| Crystal | Space group | Case | observed | Theory | Result |
|---|---|---|---|---|---|
| BiSbS2I2 | Pmn21 | 2D sheet, layer count 1 | - | PBE+D3(BJ) | cleavage energy 0.45 J/m² |
| KO3Cl | Pnma | (100) surface, 13.8 Å thick | bulk KO3Cl (P21/m): band gap 8.0 eV (reflection and photoemission yield spectra) | HSE06@PBE | calculated Eg (direct) 7.019 eV |